[LDA] O4SeSr (I41/a), -2.25% equibiaxial strain in (001): average volume per atom = 12.9 Å3/atom [experimental value: unstrained O4SeSr (P21/c): volume = 14.52 Å³/atom (diffraction)]
[r²SCAN+rVV10] AlCoRu (Cmcm): average volume per atom = 12.8 Å3/atom
[HSE03+SOC] AuBaGe2Pt (I-4m2): average volume per atom = 22.4 Å3/atom
[PET-OMAD-S (machine-learned potential)] SrYZn (I4/mmm): average volume per atom = 30.8 Å3/atom
[LDA] B4NP3 (Imm2): average volume per atom = 14.0 Å3/atom
[HISS] Ta2V3Al (R-3m): average volume per atom = 14.9 Å3/atom
[r²SCAN+D3(BJ)] Br3Cl3GeRbSc (P1): average volume per atom = 32.7 Å3/atom
[SCAN] ZrCuAl (P-6m2): average volume per atom = 16.7 Å3/atom